Computed values

| compound | space group | system | functional | remark | result | measured |
|---|---|---|---|---|---|---|
| magnesium titanium oxide (Mg₁₁Ti₄O₁₆) | No. 5 | - | r2SCAN+U | - | volume 9.8 Å³ per atom | - |
| aluminum molybdenum oxide (AlMo₃O₆) | No. 148 | - | r2SCAN+U | - | density 6.18 g/cm³; energy above competing phases 29 meV/atom | - |
| platinum germanide (Pt₃Ge₅) | No. 62 | - | r²SCAN | - | net moment 0.00 μB per atom | - |
| GeIrO₄ | No. 166 | - | r²SCAN | the magnetic order is undecided | largest atomic moment 0.17 μB; magnetisation 0.06 T; size of the spin polarisation at Fermi level 28 %; lead of parallel spins over the best other order 2 meV per magnetic atom | - |
| cobalt zirconium oxide (Co₃ZrO₅) | No. 7 | - | r2SCAN+U+rVV10 | - | net moment 0.00 μB per atom | - |
| copper tin oxide (Cu₂Sn₂O₅) | No. 2 | - | r2SCAN+rVV10 | the magnetic order is undecided | largest atomic moment 0.19 μB; magnetisation 0.03 T; size of the spin polarisation at Fermi level 78 %; lead of parallel spins over the best other order 0.0 meV per magnetic atom | - |
| lanthanum magnesium molybdenum oxide (La₄MgMo₂O₁₂) | No. 2 | - | r2SCAN+U | - | energy of formation -3.12 eV per atom | - |
| barium iron palladium arsenide (Ba₃Fe₄Pd₂As₆) | No. 139 | - | r²SCAN | - | bulk modulus 61 GPa | - |
| intermetallic CrNi₂Ir | No. 74 | - | r²SCAN | - | energy of formation -0.07 eV per atom | - |
| Hf2SnO5 | Pnma | - | r2SCAN+rVV10 | - | calculated band gap 1.82 eV | - |
| CrP₂O₆ | No. 139 | - | r2SCAN+U+rVV10 | - | volume 15.6 Å³ per atom | - |
| YInHfTe5 | Pm | - | r2SCAN+rVV10 | - | net moment 0.00 μB per atom | - |
| Ag₂Hg₂GeO₅ | No. 5 | - | r2SCAN+rVV10 | - | volume 15.0 Å³ per atom | - |
| lithium magnesium manganese nitride (Li₁₇Mg₅Mn₄N₁₆) | No. 1 | - | r2SCANh | the magnetic order is undecided | largest atomic moment 1.58 μB; magnetisation 0.19 T; lead of parallel spins over the best other order 3 meV per magnetic atom | - |
| barium copper gallium phosphide (BaCuGaP₂) | No. 36 | - | HSE | - | calculated least direct gap 0.41 eV; density 5.15 g/cm³ | - |
| silver scandium molybdenum oxide (AgScMoO₅) | No. 139 | - | r²SCAN | - | density 3.92 g/cm³; energy above competing phases 232 meV/atom; cohesive energy 5.44 eV/atom | - |
| Ca₂SCl₂ | No. 166 | scheme: MBD-FI, parts: layers | HSE06+TS (on r2SCAN+rVV10's structures, with its gain from restacking) | - | exfoliation energy in HSE06+TS 25.1 meV/Å² | - |
| intermetallic Ti₂Fe₂RhSn | No. 164 | - | r²SCAN | - | energy of formation -0.36 eV per atom | - |
| lead nickel oxide (PbNiO₃) | No. 161 | - | HSE | - | mean altermagnetic splitting in HSE06 0.036 eV | - |
| SnSb₂Te₄ | No. 166 | - | r2SCAN+rVV10 | - | bulk modulus 33 GPa | bulk modulus 31.6 GPa (300 K, high-pressure powder XRD) |
| Cu₂MgSiTe₄ | No. 121 | - | r2SCAN+rVV10 | - | density 5.23 g/cm³; energy above competing phases 25 meV/atom; cohesive energy 3.43 eV/atom | - |
| barium nickel hafnium oxide (BaNi₂HfO₆) | No. 8 | - | r2SCAN+U | - | largest atomic moment 1.67 μB; magnetisation 0.00 T; lead of parallel spins over the best other order -46 meV per magnetic atom | - |
| CaMn₂GeN₄ | No. 1 | - | r²SCAN | - | density 5.10 g/cm³; energy above competing phases 69 meV/atom; cohesive energy 4.58 eV/atom; states at Fermi level 0.15 per eV per atom | - |
| niobium nickel silicide (NbNiSi) | No. 63 | - | r²SCAN | the magnetic order is undecided | largest atomic moment 0.20 μB; magnetisation 0.00 T; size of the spin polarisation at Fermi level 0.00 %; lead of parallel spins over the best other order -1 meV per magnetic atom | - |
| CoSi | P21/c | (10-2) surface, no spin | r²SCAN | - | surface energy 1.97 J/m² | - |
| niobium manganese carbide (NbMn₂C₂) | No. 147 | - | GGA-PBEsol | - | energy of formation -0.02 eV per atom | - |
| niobium cobalt cadmium phosphide (NbCo₂CdP₃) | No. 6 | - | r2SCAN+rVV10 | - | energy above competing phases 56 meV/atom; states at Fermi level 0.31 per eV per atom | - |
| erbium titanium sulfide (Er₂TiS₅) | No. 11 | - | r2SCAN+rVV10 | - | volume 21.0 Å³ per atom | - |
| Tl₂Sb₂SeS₃(100) slab | No. 2 | - | r2SCAN+rVV10 | - | ionization potential 5.23 eV | - |
| SnGeS₃(111̄) slab | No. 12 | - | r2SCAN+rVV10 | - | surface energy 0.14 J/m² | - |
| intermetallic Hf₂Mo | No. 12 | - | r²SCAN | - | energy of formation -0.05 eV per atom | - |
| KAl₂SbO₆ | No. 12 | - | r²SCAN | - | calculated least direct gap 4.42 eV | - |